We ran DD-RSH-CAM with spin-orbit coupling on BaSiTeO$_6$ [P312, No. 149] and found that its calculated band gap is 7.34 eV.
We ran HSE on BeAl2Te4 [I-4] (temperature: 300) and found that its lattice thermal conductivity along c at 300 K by the Boltzmann equation in HSE06 is 9.43 W/(m K).
When ordered CdSnSb$_{0.5}$P$_{1.5}$ [C2, No. 5] is calculated with r2SCAN's bands fitted to HSE06's (with spin-orbit coupling), the band gap of the bands used, in HSE06 with spin-orbit coupling is 0.79 eV.
We ran r2SCAN, with independent particles on Tc$_5$Si [C2/m, No. 12] and found that its film's extinction coefficient k at 193 nm is 2.58, its film's refractive index n at 193 nm is 1.11 and its thickness for an optical density of 3 at 193 nm is 43 nm.
When Sc3Co2Ga9 [Immm] is calculated with r²SCAN, the volume is 15.7 Å³ per atom.
We ran HSE06 with independent particles on TeO$_2$ [P2$_1$2$_1$2$_1$, No. 19] (wavelength: 532) and found that its absorption coefficient at 532 nm on HSE06's bands is 0 per μm, its electronic permittivity by independent particles on HSE06's bands is 4.44 and its Abbe number on HSE06's bands is 23.4. As measured, TeO2 (alpha, tetragonal paratellurite, P41212) has an electronic permittivity of 5.38 (single crystal, along c, 300 K, FT-IR reflectance).
When Al$_2$Te$_2$Se [Cc, No. 9] (temperature: 300, mass of: Al, mass: 114.8) is calculated with Boltzmann equation in r2SCAN+rVV10, with Al's mass set to 114.8, the share of the lattice thermal conductivity that is tunnelling between modes at 300 K by the Boltzmann equation in r2SCAN, with one element's mass changed is 1.68 %, the share of the heat-carrying phonons' scattering that is by four-phonon collisions at 300 K by the Boltzmann equation in r2SCAN, with one element's mass changed is 10.7 %, the free path beyond which half of the heat is carried at 300 K by the Boltzmann equation in r2SCAN, with one element's mass changed is 76.3 nm, the lattice thermal conductivity along a at 300 K by the Boltzmann equation in r2SCAN, with one element's mass changed is 4.41 W/(m K), the lattice thermal conductivity along b at 300 K by the Boltzmann equation in r2SCAN, with one element's mass changed is 3.32 W/(m K) and the lattice thermal conductivity along c at 300 K by the Boltzmann equation in r2SCAN, with one element's mass changed is 4.84 W/(m K).
When K$_3$LiIrO$_4$ [C2/c, No. 15] is calculated with Boltzmann equation in r2SCAN (remark: without scattering by spins), the ratio of the lattice thermal conductivity in r2SCAN at 300 K in the best direction to that in the worst is 2.09, the lattice thermal conductivity in r2SCAN at 300 K in the worst direction is 1.05 W/(m K) and the mean lattice thermal conductivity at 300 K by the Boltzmann equation in r2SCAN is 1.56 W/(m K).
We ran HSE on MgGa$_2$SnN$_4$ [I-42m, No. 121] and found that its formation energy is -0.42 eV per atom.
We ran r2SCAN+rVV10 on La4Zn2O [I4/mmm] and found that its magnetic moment is 0.00 μB per atom.
When ZrCu4Ag [F-43m] is calculated with isotropic Eliashberg theory in PBEsol, the superconducting temperature by isotropic Eliashberg theory is 1.0 K.
We ran r²SCAN on the (001) surface of LaNb3O9 [P21/m] and found that its surface energy is 0.71 J/m².
When Sr$_3$AlAs$_3$ [Cmce, No. 64] is calculated with r²SCAN, the formation energy is -1.27 eV per atom.
When the (110) surface plane of K$_2$HgGeTe$_4$ [I-42m, No. 121] is calculated with r²SCAN, the surface energy is 0.21 J/m².
When MgCuAs [F-43m, No. 216] is calculated with r²SCAN, the density is 5.35 g/cm³, the energy above competing phases is 52 meV/atom, the cohesive energy is 3.22 eV/atom and the states at Fermi level is 0.02 per eV per atom.
When MnTaO$_4$ [P2$_1$/c, No. 14] (temperature: 300) is calculated with r²SCAN, the share of the heat-carrying phonons' scattering that is by four-phonon collisions at 300 K by the Boltzmann equation in r2SCAN is 14.9 % and the free path beyond which half of the heat is carried at 300 K by the Boltzmann equation in r2SCAN is 8.2 nm.
We ran r²SCAN on Ba$_3$Al$_2$Ge$_3$ [Cmcm, No. 63] and found that its calculated band gap is 0.00 eV.
When ferroelectric LiTaO3 [R3c] is calculated with r2SCANh, the calculated least direct gap is 5.28 eV, the calculated band gap with spin-orbit coupling is 5.13 eV, the density is 7.51 g/cm³ and the energy above competing phases is -39 meV/atom. In the lab, it shows a smallest direct gap of 4.9 eV (298 K), a band gap of 4.7 eV and a density of 7.45 g/cm³ (trigonal, single crystal, 298 K).
We ran r2SCAN, harmonic on Sc$_2$TaC$_2$ [P-3m1, No. 164] and found that its lowest optical phonon at Γ (negative if imaginary) by r2SCAN is 174 cm⁻¹, its highest phonon at Γ without the LO shift by r2SCAN is 661 cm⁻¹, its lowest phonon among the waves that double the cell (negative if imaginary) by r2SCAN is 36 cm⁻¹, its most imaginary phonon (negative, or 0 if there is none) by r2SCAN is 0 cm⁻¹, its top of the phonon spectrum by r2SCAN is 679 cm⁻¹ and its mean phonon frequency by r2SCAN is 360 cm⁻¹.
When wurtz-stannite Ag$_2$CdGeS$_4$ is calculated with r²SCAN, the magnetic moment is 0.00 μB per atom.
When the (100) surface of PdAsSe [P213] is calculated with GGA-PBEsol, the surface energy is 0.56 J/m².
When the (131) surface plane of TaNbB [Cmcm, No. 63] is calculated with r2SCAN+rVV10, the work function is 3.87 eV.
When the (110) surface of CaAg10Al2 [Fmmm] is calculated with r²SCAN, the surface energy is 1.00 J/m².
We ran HSE on Ruddlesden-Popper Ba$_2$SnO$_4$ [I4/mmm, No. 139] and found that its magnetic moment is 0.00 μB per atom.
When the (001) surface plane of perovskite SrIrO$_3$ is calculated with r²SCAN, the surface energy is 1.32 J/m².
We ran r2SCAN+rVV10 on the (10-1) surface plane of Ta$_{12}$MoO$_{33}$ [C2, No. 5] and found that its surface energy is 1.21 J/m².
When 2H-WTe$_2$ [P6$_3$/mmc, No. 194] is calculated with vdW-DF-cx, the volume is 24.8 Å³ per atom.
When Mg$_3$MnTe$_4$ [P-4m2, No. 115] is calculated with HSE, the calculated least direct gap is 3.28 eV and the calculated band gap with spin-orbit coupling is 3.08 eV.
When Y$_2$SiTe [I4$_1$/amd, No. 141] is calculated with HSE, the density is 5.07 g/cm³ and the energy above competing phases is 66 meV/atom.
When Ag$_3$SnTe$_3$ [P2$_1$/c, No. 14] is calculated with HSE, the calculated least direct gap is 0.86 eV.
We ran r2SCANh on NaErTi$_2$O$_6$ [Pmn2$_1$, No. 31] (remark: without LO-TO splitting) and found that its highest zone-center phonon is 823 cm⁻¹.
When ZrOTe [P4/nmm, No. 129] is calculated with r2SCAN+rVV10, the formation energy is -2.41 eV per atom.